Simulation summary

Task: estimate the HISS result for orthorhombic AgAuInSn$_{3}$ (space group Pmm2).
Answer: density of states N(E) averaged over approximately E$_{F}$ ± 0.4 eV 0.335 states/eV per atom and E$_{mix}$ (ref. AuAgIn$_{4}$ and AuAgSn$_{4}$, both P4/mmm) -3.619 meV/atom

Task: estimate the DFT-PBEsol result for zincblende AlAs (space group F-43m) (+1.5% uniaxial strain along [110]) (remark: without LO-TO splitting).
Answer: highest phonon wavenumber at q = 0 (without LO–TO splitting) 352 cm⁻¹
Experiment gives unstrained AlAs (zinc blende, F-43m) a highest zone-centre phonon of 363 cm⁻¹ (Raman).

Q: What does DFT-PBEsol give for tetragonal Au$_{2}$IrMg$_{3}$ (space group P4/mmm) (remark: without LO-TO splitting)?
A: The highest phonon wavenumber at q = 0 (without LO–TO splitting) is 312 cm⁻¹.

Task: estimate the r2SCAN+rVV10+SOC result for orthorhombic AlAuSSe (space group Pma2).
Answer: CBM effective mass 0.38 m_0

Task: estimate the hybrid DFT (HSE06) result for orthorhombic Mg$_{2}$Si$_{3}$ (space group Pnnm).
Answer: computed electronic band gap 0.00 eV

Q: What does BEEF-vdW give for cubic Hf$_{3}$OZr (space group Pm-3m)?
A: The min. optical phonon freq. at Γ (imag. as negative) is 111.2 cm⁻¹.

Task: estimate the DFT (LDA) result for trigonal AlCo$_{2}$Ge$_{2}$ (space group P-3m1) (+2% biaxial strain in the (0001) plane).
Answer: density of states N(E) averaged over approximately E$_{F}$ ± 0.2 eV 0.357 states/eV per atom, elastic strain energy 8.836 meV/atom and average in-plane stress (tensile positive) 5.203 GPa

Task: estimate the AK13 result for BaSrIn4O8 (space group Pm).
Answer: CBM effective mass 0.50 m_0

Task: estimate the rVV10 result for tetragonal AgAuSn$_{4}$ (space group P4/mmm).
Answer: density of states N(E) averaged over approximately E$_{F}$ ± 0.2 eV 0.615 states/eV per atom

Task: estimate the DFT-PBEsol result for rhombohedral La$_{2}$NaO$_{6}$Ta (space group R3).
Answer: mean high-frequency relative permittivity 4.455, direction-averaged n(0) 2.111 and refractive index difference n$_{e}$ − n$_{o}$ -0.060

Task: estimate the PET-OMAD-S+D3(BJ) (machine-learned potential) result for orthorhombic MgO$_{4}$SnZn$_{2}$ (space group Pmm2).
Answer: min. optical phonon freq. at Γ (imag. as negative) -92.04 cm⁻¹

Q: What does DFT (r2SCAN) give for rhombohedral Al$_{6}$Sn$_{5}$ (space group R-3c)?
A: The harmonic mean of the directional hole effective masses is 0.098 m_0.